First-principles data

Compound, Symmetry, Case, Theory, Remark, Result, expt.
CV2, P-3m1, -2.4% uniaxial strain along [11-20], GFN1-xTB (tight binding), -, E_strain 3.416 meV atom⁻¹; uniaxial stress (tension positive) -4.831 GPa, -
Sr4SiGeO8, "F222, No. 22", +1.5% shear strain between [100] and [001], rigid-ion Morse (force field), -, lowest q = 0 optical phonon frequency ν_opt (minus sign if imaginary) 50.63 cm-1, -
Ga4Al3PAs6, "R3m, No. 160", +1.5% uniaxial strain along [0001], SevenNet-0 (machine-learned potential), -, atomic volume 23.4 Å3/atom, -
Rb2CsTcO4, I-4, -, r²SCAN-L, doubtful, directionally averaged hole effective mass (harmonic mean) 5.255 mₑ, -
BaSr4N2Se2, C2/m, -, MACE-MPA-0 (machine-learned potential), -, heat of formation -1.11 eV/atom, -
Pd3S2, "R32, No. 155", -, LDA, -, atomic volume 16.2 Å3/atom, -
CaGa2S4 (calcium thiogallate), "Cccm, No. 66", -, PET-MAD-S 1.6 (machine-learned potential), -, atomic volume 22.2 Å3/atom, "CaGa2S4 (P21/c): volume 22.55 Å³/atom (270 K, diffraction)"
Sb2SO6, "C2/c, No. 15", -1.5% biaxial strain in the (010) plane, r²SCAN, -, length of lattice vector a 13.05 Å; ρ_calc 4.877 g/cm^3; avg. NN distance r_NN 1.702 Å; d_min(Sb–first shell) 1.980 Å; distance from Sb to its farthest first-shell neighbor 2.164 Å; perpendicular strain ε_⊥ along the (010) normal 1.626 %, unstrained Sb2SO6 (phase not stated): density 4.89 g/cm³ (listed as specific gravity)
GaAl3N3As, Pm, +1.6% uniaxial strain along [100], r²SCAN, without LO-TO splitting, maximum zone-center phonon frequency (no LO-TO splitting) 713 cm-1, -
BiSbTe3, C2/m, -, LDA, -, calculated E_g 0.20 eV, -
CsNaLiP, "R3m, No. 160", -, PBEsol, -, heat of formation -0.38 eV/atom, -
wurtsalt ZnZrN2, -, +3% biaxial strain in the (0001) plane, PBEsol, -, "E_strain 27.26 meV atom⁻¹; average in-plane normal stress (+ tensile, − compressive) 11.96 GPa", -
ScAlSb2S6, "R3m, No. 160", -, LDA, -, atomic volume 20.8 Å3/atom, -
InAl4P4N, "R3m, No. 160", -, GFN1-xTB (tight binding), -, atomic volume 20.8 Å3/atom, -
Na2HgSiS4, "I-42m, No. 121", -3% uniaxial strain along [110], HISS, -, lowest q = 0 optical phonon frequency ν_opt (minus sign if imaginary) 47.44 cm-1, -
CaRhP, "I4_1md, No. 109", -, MACE-MPA-0 (machine-learned potential), -, bulk modulus K 94 GPa, -
WCoP, P-62m, -, PBEsol, -, "ρ_ph(300 K) in the ab plane 54.84 μΩ-cm; ρ_c (phonon-limited, 300 K) 68.38 μΩ-cm; electron-phonon mass enhancement parameter λ 0.375; electronic mean free path ℓ at 300 K 2.964 nm", -
AgCoSeS, "Cm, No. 8", -, HSE06, doubtful: the cell and its end members may not have kept one structure, mixing energy relative to AgCoS2 and AgCoSe2 in the R-3m structure 4.634 meV atom⁻¹, -
LiAg2Si, Fm-3m, on the lattice of LiCu2Si, HSE12s+SOC, -, DOS near E_F (about ±0.2 eV) 0.170 states/eV per atom; mean magnitude of the group velocity on the Fermi surface 14.18 10⁵ m/s, -
MoPdNi4, "F-43m, No. 216", -, PBEsol, -, bulk modulus K 253 GPa, -
SrAg2Zn2, "I4/mmm, No. 139", -, PBEsol+D3, doubtful: it includes the strain energy of another functional's geometry, heat of formation -0.21 eV/atom, -
CoNiIn2, "P4/mmm, No. 123", -, PBEsol, -, DOS near E_F (about ±0.2 eV) 0.497 states/eV per atom; mean magnitude of the group velocity on the Fermi surface 5.152 10⁵ m/s; spin polarization ratio near the Fermi energy -4.21 %; G_VRH 54.12 GPa; Hill-averaged Young's modulus 144.2 GPa; elastic stiffness coefficient c11 180.7 GPa, -
MgCdSi2SbP3, "P1, No. 1", -, PBEsol, -, bulk modulus K 68 GPa, -
GaAlAsSb, "Pmc2_1, No. 26", -, r²SCAN, -, lowest q = 0 optical phonon frequency ν_opt (minus sign if imaginary) 54.32 cm-1, -